Computed values

trigonal Al1 As3 Ga1 In1 [P3m1, #156]
functional: GFN1-xTB (tight binding)
shear modulus (VRH average): 18.47 GPa
aggregate Young's modulus Y (VRH): 50.27 GPa
C11: 92.92 GPa
C12: 45.20 GPa
C13: 42.25 GPa
C33: 97.20 GPa

tetragonal Cu1 Li2 O2 Rb1 [I4mm, #107]
functional: MACE-MPA-0 (machine-learned potential)
remark: doubtful: it relaxed to a cell whose proportions differ from the given one's by over 8%
shear modulus (VRH average): 15.22 GPa
aggregate Young's modulus Y (VRH): 41.62 GPa
ν (Hill average): 0.368

4H-GaSe
functional: PBE+D3(BJ)
shear modulus (VRH average): 19.08 GPa
aggregate Young's modulus Y (VRH): 47.47 GPa
C11: 92.70 GPa
C12: 24.28 GPa
C13: 10.32 GPa

Ga8Se7S [Pm]
functional: PET-OMAD-S+D3(BJ) (machine-learned potential)
shear modulus (VRH average): 23.79 GPa
aggregate Young's modulus Y (VRH): 59.31 GPa
ν (Hill average): 0.247

hexagonal As1 Bi3 Mn4 [P-6m2, #187]
functional: MACE-MPA-0 (machine-learned potential)
shear modulus (VRH average): 26.84 GPa
aggregate Young's modulus Y (VRH): 70.05 GPa
C11: 89.75 GPa
C12: 44.36 GPa
C13: 48.91 GPa
C33: 75.84 GPa

hexagonal ordered Si0.5Sn0.5 [P-6m2, #187]
functional: DFT-PBEsol
shear modulus (VRH average): 35.68 GPa
aggregate Young's modulus Y (VRH): 89.85 GPa
C11: 119.8 GPa
C12: 40.33 GPa
C13: 25.81 GPa
C33: 135.9 GPa

cubic ordered Zn0.75Cd0.25Te [P-43m, #215]
functional: Stillinger-Weber (force field)
shear modulus (VRH average): 21.64 GPa
aggregate Young's modulus Y (VRH): 57.21 GPa
C11: 76.50 GPa
C12: 42.07 GPa
C44: 25.21 GPa
ν (Hill average): 0.322

stishovite (SiO2) [P4_2/mnm, #136]
functional: DFT-r2SCAN
shear modulus (VRH average): 225.5 GPa
aggregate Young's modulus Y (VRH): 544.2 GPa
C11: 449.9 GPa
C12: 201.2 GPa
C13: 195.8 GPa
measured: shear modulus 220 GPa (stishovite), Young's modulus 536.16 GPa (stishovite, 298 K, isotropic aggregate average from single-crystal elastic constants), C11 453 GPa (stishovite (rutile structure), 298 K), C12 211 GPa (stishovite (rutile structure), 298 K), C13 203 GPa (stishovite (rutile structure), 298 K)

YInGa2N4 [I-4]
functional: PET-OMat-S+D3(BJ) (machine-learned potential)
shear modulus (VRH average): 50.53 GPa
aggregate Young's modulus Y (VRH): 135.3 GPa
C11: 197.4 GPa
C12: 119.1 GPa
C13: 121.2 GPa
C33: 157.0 GPa

B1 BaSe
functional: DFT-PBE
shear modulus (VRH average): 21.44 GPa
aggregate Young's modulus Y (VRH): 53.60 GPa
C11: 80.40 GPa
C12: 13.37 GPa
C44: 15.77 GPa

trigonal As1 Ga3 P2 [P3m1, #156]
functional: GFN1-xTB (tight binding)
shear modulus (VRH average): 35.78 GPa
aggregate Young's modulus Y (VRH): 90.67 GPa
C11: 118.3 GPa
C12: 42.08 GPa
C13: 34.52 GPa
C33: 125.0 GPa

wurtzite AlN [P63mc]
functional: MACE-MPA-0+D3(BJ) (machine-learned potential)
shear modulus (VRH average): 108.0 GPa
aggregate Young's modulus Y (VRH): 269.5 GPa
C11: 373.9 GPa
C12: 139.7 GPa
C13: 98.37 GPa
C33: 237.2 GPa
measured: shear modulus 131 GPa, Young's modulus 320 GPa (ceramic), C11 410 GPa, C12 148.5 GPa (single crystal, ultrasonic pulse-echo), C13 99 GPa (wurtzite, 298 K), C33 395 GPa (hexagonal, single crystal, 298 K)

trigonal C1 Hf6 O1 [P312, #149]
functional: MACE-MPA-0 (machine-learned potential)
shear modulus (VRH average): 62.37 GPa
aggregate Young's modulus Y (VRH): 163.5 GPa
C11: 225.3 GPa
C12: 107.7 GPa
C13: 93.91 GPa
C33: 254.2 GPa

trigonal Al1 Co2 [P-3m1, #164]
functional: EAM (force field)
shear modulus (VRH average): 51.54 GPa
aggregate Young's modulus Y (VRH): 139.9 GPa
C11: 268.1 GPa
C12: 127.7 GPa
C13: 101.0 GPa
C33: 275.4 GPa

monoclinic ordered Ba0.5Sr0.5Ga2Te4 [C2, #5]
functional: PET-OMat-S (machine-learned potential)
shear modulus (VRH average): 12.66 GPa
aggregate Young's modulus Y (VRH): 31.54 GPa

tetragonal Cu3 Mn2 Ni3 [P-4m2, #115]
functional: MACE-MPA-0 (machine-learned potential)
shear modulus (VRH average): 71.05 GPa
aggregate Young's modulus Y (VRH): 184.3 GPa
C11: 204.8 GPa
C12: 126.3 GPa
C13: 124.6 GPa
C33: 203.0 GPa

LaTiAl2O6 [P4/mmm]
functional: MACE-MPA-0 (machine-learned potential)
shear modulus (VRH average): 107.3 GPa
aggregate Young's modulus Y (VRH): 271.2 GPa
C11: 342.2 GPa
C12: 139.5 GPa
C13: 110.0 GPa
C33: 323.6 GPa

wurtzite BP [P63mc]
functional: DFT (LDA)
shear modulus (VRH average): 169.1 GPa
aggregate Young's modulus Y (VRH): 384.8 GPa
C11: 428.1 GPa
C12: 67.01 GPa
C13: 30.26 GPa
measured: BP (F-43m): shear modulus 136 GPa, Young's modulus 362 GPa (polycrystal, nanoindentation)

cubic Bi1 Cs3 [Fm-3m, #225]
functional: DFT (LDA)
shear modulus (VRH average): 6.98 GPa
aggregate Young's modulus Y (VRH): 18.15 GPa
C11: 18.62 GPa
C12: 13.48 GPa
C44: 13.25 GPa

orthorhombic Ge2 Pd1 Pt1 [Pmc2_1, #26]
functional: PET-OMAD-S (machine-learned potential)
shear modulus (VRH average): 50.59 GPa
aggregate Young's modulus Y (VRH): 136.0 GPa
ν (Hill average): 0.344
longitudinal acoustic velocity (polycrystalline average): 4.285 km/s
isotropic aggregate VS: 2.089 km/s
elastic Debye temperature θD: 277.3 K

orthorhombic Co3 Fe3 Pt2 [Pmmm, #47]
functional: EAM (force field)
shear modulus (VRH average): 41.59 GPa
aggregate Young's modulus Y (VRH): 115.7 GPa
ν (Hill average): 0.391
longitudinal acoustic velocity (polycrystalline average): 4.251 km/s
isotropic aggregate VS: 1.799 km/s
elastic Debye temperature θD: 265.5 K

InGa4AsSb4 [R3m]
functional: PET-MAD-S 1.6 (machine-learned potential)
shear modulus (VRH average): 27.72 GPa
aggregate Young's modulus Y (VRH): 69.91 GPa
C11: 88.37 GPa
C12: 28.96 GPa
C13: 25.71 GPa
C33: 101.8 GPa

SnSi3C4 [P-43m]
functional: GFN1-xTB (tight binding)
shear modulus (VRH average): 116.2 GPa
aggregate Young's modulus Y (VRH): 289.9 GPa
C11: 297.8 GPa
C12: 138.2 GPa
C44: 149.4 GPa

tetragonal Co6 Fe1 Mn1 [P4/mmm, #123]
functional: MEAM (force field)
shear modulus (VRH average): 77.49 GPa
aggregate Young's modulus Y (VRH): 205.9 GPa
C11: 267.5 GPa
C12: 170.3 GPa
C13: 164.9 GPa
C33: 266.6 GPa

h-BN [P63/mmc]
functional: DFT (LDA)
shear modulus (VRH average): 95.13 GPa
aggregate Young's modulus Y (VRH): 232.2 GPa
C11: 904.1 GPa
C12: 206.9 GPa
C13: -2.39 GPa
measured: Young's modulus 85.5 GPa (hexagonal, ceramic, 298 K, hot-pressed, parallel to pressing direction), C11 788 GPa (hexagonal layered, Brillouin scattering), C12 169 GPa (single crystal, 300 K); BN (cubic, F-43m): shear modulus 409 GPa

PdPt3Se3Te [Pm]
functional: MACE-MPA-0 (machine-learned potential)
shear modulus (VRH average): 18.70 GPa
aggregate Young's modulus Y (VRH): 52.32 GPa

Nb4CS3 [P3m1]
functional: PET-MAD-S 1.6 (machine-learned potential)
shear modulus (VRH average): 89.92 GPa
aggregate Young's modulus Y (VRH): 231.2 GPa
C11: 267.9 GPa
C12: 110.2 GPa
C13: 141.9 GPa
C33: 304.9 GPa

monoclinic ordered CGe2.5Si2.5 [Pm, #6]
functional: GFN1-xTB (tight binding)
remark: doubtful: it relaxed to a cell whose proportions differ from the given one's by over 8%
shear modulus (VRH average): 36.74 GPa
aggregate Young's modulus Y (VRH): 96.22 GPa

loellingite FeAs2
functional: PET-MAD-S 1.6 (machine-learned potential)
shear modulus (VRH average): 118.8 GPa
aggregate Young's modulus Y (VRH): 276.4 GPa

Ga1 N1
functional: PET-OMat-S (machine-learned potential)
shear modulus (VRH average): 116.6 GPa
aggregate Young's modulus Y (VRH): 284.9 GPa
C11: 340.8 GPa
C12: 104.2 GPa
C13: 70.57 GPa
C33: 366.5 GPa
measured: shear modulus 123 GPa (isotropic average of measured elastic constants), Young's modulus 308 GPa (single crystal), C11 390 GPa (wurtzite), C12 145 GPa (wurtzite), C13 106 GPa (wurtzite), C33 381 GPa (wurtzite, single crystal, Ga1 N1 substrate)

monoclinic Al1 In6 N7 [C2/m, #12]
functional: DFT-PBE
shear modulus (VRH average): 97.14 GPa
aggregate Young's modulus Y (VRH): 243.4 GPa
ν (Hill average): 0.253
longitudinal acoustic velocity (polycrystalline average): 6.149 km/s
isotropic aggregate VS: 3.537 km/s
elastic Debye temperature θD: 504.8 K

monoclinic Cu4 Fe3 Pd3 Pt2 [P2/m, #10]
functional: PET-OMat-S (machine-learned potential)
remark: not the ground state
shear modulus (VRH average): 54.92 GPa
aggregate Young's modulus Y (VRH): 147.3 GPa